First-principles data

Compound, Symmetry, Case, measured, Functional, Remark, Atomic volume [Å³ per atom]
sodium silver hafnium sulfide (NaAg3HfS4), "P-43m, #215", -, -, r2SCAN, -, 25.2
silver aluminum bismuth selenide (AgAl3Bi2Se2), "P-4m2, #115", -, -, r2SCAN, -, 28.3
intermetallic Pd3Ir, "P6_3/mmc, #194", -, -, r2SCAN, -, 14.8
δ-AuSn, "P6_3/mmc, #194", -, volume 22.35 Å³/atom (diffraction), r2SCAN, -, 22.9
Sr2Ta2O7, C2/m, -, Sr2Ta2O7 (Cmc21): volume 13.84 Å³/atom (diffraction), SevenNet-0 (machine-learned potential), -, 18.3
ScInN2, Cm, -, -, PBEsol, -, 11.9
TiCo7, P-6m2, -, -, r2SCAN, doubtful, 11.1
lanthanum gold aluminum germanide (La2Au3Al4Ge), "P-4m2, #115", uniaxial strain ε = -1% along [100], -, r2SCAN, -, 20.6
Be2Sn2P3Bi, C2, -, -, HSE06, -, 21.9
Cu3SbS4, "P-43m, #215", ordered variant in P-42m, Cu3SbS4 (I-42m): volume 19.55 Å³/atom (diffraction), SevenNet-l3i5 (machine-learned potential), doubtful: a label or description may not fit the structure that was computed, 19.9
BeCd2Se2Te, P3m1, -, -, MACE-MPA-0 (machine-learned potential), -, 27.4
palmierite-type V2Sr3O8, -, (0001)-plane biaxial strain: +3%, unstrained V2Sr3O8 (R-3m): volume 14.10 Å³/atom (diffraction), r2SCAN, -, 14.7
intermetallic TaFeNi2, "P4/mmm, #123", -, -, r2SCAN, -, 12.1
strontium calcium niobium oxide (SrCaNb2O6), "P4/mmm, #123", -, -, PBEsol, -, 12.8
CsCl-type CaTe, -, P = 1.5 GPa, CaTe (Fm-3m) at ambient pressure: volume 31.93 Å³/atom (diffraction), HSE06, -, 29.1
GaAl2N3, Amm2, -, -, r2SCAN, -, 10.2
Al4InBAs6, "Cm, #8", -, -, LDA, -, 21.6
C18H4Cl4N4S4, "P-1, #2", P = 1 GPa, "C18H4Cl4N4S4 (P-1) at ambient pressure: volume 13.47 Å³/atom (93 K, diffraction)", rVV10, -, 12.7
D019 AlTi3, -, (11-20)-plane biaxial strain: -1%, "unstrained AlTi3 (P63/mmc): volume 16.72 Å³/atom (300 K, diffraction)", MACE-MPA-0+D3(BJ) (machine-learned potential), -, 15.9
intermetallic Nb3V, "Cmcm, #63", uniaxial strain ε = -2% along [001], -, SevenNet-0 (machine-learned potential), -, 17.3
intermetallic Mo8Cr, "I4/mmm, #139", (001)-plane biaxial strain: +2%, -, r2SCAN, -, 15.6
BaTiO3, Amm2, -, volume 12.87 Å³/atom (diffraction), PBEsol, -, 12.7
barium strontium oxide (BaSr3O8), "Fmmm, #69", -, -, PBEsol, -, 15.6
wurtzite InAs, P63mc, -, InAs (F-43m): volume 27.79 Å³/atom (diffraction), SCAN, -, 28.1
antifluorite K2O, "Fm-3m, #225", -, volume 22.22 Å³/atom (diffraction), HSE06, -, 21.8
intermetallic Co7Ni5, "Pmm2, #25", -, -, HISS, doubtful: the cell isn't fully relaxed, 12.1
lead cadmium beryllium selenide (Pb2CdBeSe4), "P3m1, #156", -, -, r2SCAN, -, 29.7
yttrium scandium nitride (YSc4N5), "R-3m, #166", uniaxial strain ε = +1% along [1-100], -, r2SCAN, -, 12.2
lead zinc tungsten oxide (Pb2ZnWO6), "Fm-3m, #225", -, -, PBEsol, -, 12.7
SnPtS2Te2, P2/m, +2.4% biaxial strain in the (001) plane, -, LDA, -, 24.3
intermetallic Sr5Ag, "P4/mmm, #123", (100)-plane biaxial strain: -1%, -, PET-MAD-S 1.6 (machine-learned potential), -, 45.6
CoPtPdNi, P2/m, -, -, EAM (force field), -, 12.9